DFT results

1. rhombohedral LaPd2Ga in #166: PBEsol formation enthalpy -0.82 eV/atom
2. Lu2ZnTiO6 in R-3: r2SCAN+D3(BJ)-ATM formation enthalpy -3.21 eV/atom
3. NbV2Rh3 in P4/mmm: PBEsol formation enthalpy -0.39 eV/atom
4. tetragonal MgPt5P in #123: optB88-vdW formation enthalpy -0.58 eV/atom
5. Zr6CN5 in P4/mmm: HSE06 (remark: doubtful: it includes the strain energy of another functional's geometry) formation enthalpy -1.73 eV/atom
6. orthorhombic Sn2Si5C in #35: PET-OMat-S (machine-learned potential) formation enthalpy 0.33 eV/atom
7. monoclinic La2YCu3O6 in #12: N12 (remark: doubtful: it includes the strain energy of another functional's geometry) formation enthalpy -2.32 eV/atom
8. YAg in Cmcm: optB88-vdW formation enthalpy -0.36 eV/atom [observed: YAg (Pm-3m): formation enthalpy -53.6 kJ/mol]
9. cubic Ba2YAsO6 in #225: r²SCAN formation enthalpy -2.90 eV/atom
10. orthorhombic SrGaAlTeSe3 in #39: r2SCAN+D3(BJ)-ATM+SOC (remark: doubtful: it includes the strain energy of another functional's geometry) formation enthalpy -1.23 eV/atom
11. tetragonal Sc2Ag3 in #139: HSE06 formation enthalpy -0.28 eV/atom
12. rhombohedral SnSi13 in #160: PBEsol formation enthalpy 0.05 eV/atom
13. monoclinic ordered Ga0.2Al0.8Sb in #8: PET-OMat-S+D3(BJ) (machine-learned potential) formation enthalpy -0.06 eV/atom
14. orthorhombic Ru2AlNi in #25: MACE-MPA-0 (machine-learned potential) formation enthalpy -0.21 eV/atom
15. monoclinic Sr2Ag4AlPbGe2 in #5: r2SCAN+rVV10 formation enthalpy -0.32 eV/atom
16. monoclinic Ba2Ag5BiSe2S4 in #12: optB86b-vdW (remark: doubtful: it includes the strain energy of another functional's geometry) formation enthalpy -0.80 eV/atom
17. trigonal Rb2KBr3 in #164: r2SCAN+D3(BJ) (remark: doubtful: it includes the strain energy of another functional's geometry) formation enthalpy -2.15 eV/atom
18. Cd2C3 in C2/m: HSE06 formation enthalpy 0.85 eV/atom
19. Cs3TlCl4 in I4/mmm: r²SCAN formation enthalpy -1.97 eV/atom
20. trigonal Sc2HfIr2 in #164: SCAN formation enthalpy -1.04 eV/atom
21. tetragonal MgCu2PbTe4 in #121: PBEsol formation enthalpy -0.21 eV/atom
22. monoclinic BaPbCdO2Cl2 in #8: SevenNet-l3i5 (machine-learned potential) formation enthalpy -1.71 eV/atom
23. hexagonal Ca3Al4Zn2 in #189: r2SCAN+rVV10 formation enthalpy -0.27 eV/atom
24. tetragonal LaPt5Al2 in #139: LDA (remark: doubtful: it includes the strain energy of another functional's geometry) formation enthalpy -0.98 eV/atom
25. wurtzite AlAs in #186: RPA@r2SCAN formation enthalpy -0.66 eV/atom [observed: AlAs (F-43m): formation enthalpy -27.8 kcal/mol, or -0.603 eV/atom (298 K)]
26. orthorhombic CdBe3Te4 in #25: HSE06 formation enthalpy -0.48 eV/atom
27. Ag2ZnSiS4 in I-4: PET-OMAD-S (machine-learned potential) formation enthalpy -0.52 eV/atom
28. tetragonal BiAlO2S in #99: r²SCAN formation enthalpy -1.82 eV/atom
29. TiCu2Ga in Fm-3m: PBEsol+SOC formation enthalpy -0.27 eV/atom
30. monoclinic Ca2Sb2O7 in #12: r2SCAN+D3(BJ) (remark: doubtful: it includes the strain energy of another functional's geometry) formation enthalpy -2.22 eV/atom
31. trigonal Na2TeI6 in #162: MACE-MPA-0+D3(BJ) (machine-learned potential) formation enthalpy -0.96 eV/atom
32. monoclinic Al2SSe2 in #9: PET-OMAD-S (machine-learned potential) formation enthalpy -0.88 eV/atom